Within DFT-LDA, Co5Pt2Cu (space group P3m1) (+1% biaxial strain in the (0001) plane) is found to have a magnetization M of 1.08 μ_B/atom. Within optB86b-vdW, Sn2V (space group P6222, #180) is found to have a magnetization M of 0.16 μ_B/atom. FeB (space group Pnma, #62) (biaxially strained by -1.5% in the (001) plane, cell otherwise fixed) was studied in DFT (PBEsol), where its magnetization M equals 0.54 μ_B/atom. Experimentally, unstrained FeB (Pnma) has a saturation moment per atom of 0.56 μB (extrapolated to 0 K). Sn3VS4Se4 (space group P-3m1, #164) (uniaxial strain ∥ [1-100]: -2%) was studied in PBE+D3(BJ), where its magnetization M equals 0.09 μ_B/atom. Within HSE06 hybrid DFT, Nb4VN5 (space group I4/mmm) is found to have a magnetization M of 0.19 μ_B/atom. Re2K3OBr10 (space group I4/mmm, #139) was studied in DFT-LDA, where its magnetization M equals 0.15 μ_B/atom. SmSbTe (space group P4/nmm, #129) was studied in r2SCAN meta-GGA, where its magnetization M equals 1.74 μ_B/atom. ReWS3Se (space group P3m1, #156) was studied in DFT (PBE), where its magnetization M equals 0.00 μ_B/atom. Within r2SCAN meta-GGA, Ni2Ir3CoSi3 (space group P3m1, #156) is found to have a magnetization M of 0.25 μ_B/atom. Within DFT (PBEsol), CoCu3 (space group R-3m) is found to have a magnetization M of 0.38 μ_B/atom. Within DFT-LDA, MnSe (space group P63/mmc) (remark: not the ground state) is found to have a magnetization M of 1.41 μ_B/atom. ErSi2 (space group P6/mmm) (+2% uniaxial strain along [0001]) was studied in r2SCAN+D4, where its magnetization M equals 0.79 μ_B/atom. Within DFT (PBEsol), MoFeBa2O6 (space group P4/mmm, #123) (P4/mmm ordering, 67% unlike pairs) is found to have a magnetization M of 0.35 μ_B/atom. Experiment gives MoFeBa2O6 (Fm-3m) a saturation moment per atom of 0.39 μB (powder, 5 K, SQUID magnetometry at 5 T). Within SCAN, hexagonal Laves phase Fe2Hf is found to have a magnetization M of 1.22 μ_B/atom. When Fe2Hf (MgCu2 type, Fd-3m) is measured, the saturation moment per atom is 0.973 μB. CoMnF4 (space group Cmmm, #65) (uniaxial strain ∥ [100]: +1.6%) was studied in DFT (PBEsol), where its magnetization M equals 0.33 μ_B/atom. Within DFT-LDA, Eu4Ag3InAs4 (space group P-6m2) is found to have a magnetization M of 2.29 μ_B/atom. Within DFT (PBEsol), NbMnO4 (space group P2/c, #13) (remark: not the ground state) is found to have a magnetization M of 0.67 μ_B/atom. CrCu4NaF12 (space group Cmmm, #65) was studied in PBE+U, where its magnetization M equals 0.39 μ_B/atom. Pb4MnS2Te3 (space group C2/m) was studied in DFT (PBEsol), where its magnetization M equals 0.50 μ_B/atom. ZrTi2PbO6 (space group R32, #155) was studied in DFT (PBE), where its magnetization M equals 0.19 μ_B/atom. Ni2CoMn (space group Pmmm, #47) (constrained to the MnCoPt2 lattice) was studied in DFT (PBE), where its magnetization M equals 0.00 μ_B/atom. NbRuCa2O6 (space group P4/mmm, #123) (under 1.5 GPa pressure) was studied in DFT (PBE), where its magnetization M equals 0.00 μ_B/atom. Within rSCAN, CoIr (space group P63/mmc, #194) (+3.6% (0001) biaxial strain) (remark: not the ground state) is found to have a magnetization M of 1.38 μ_B/atom. A 2D slab of CoF2 was studied in DFT-LDA, where its magnetization M equals 1.00 μ_B/atom.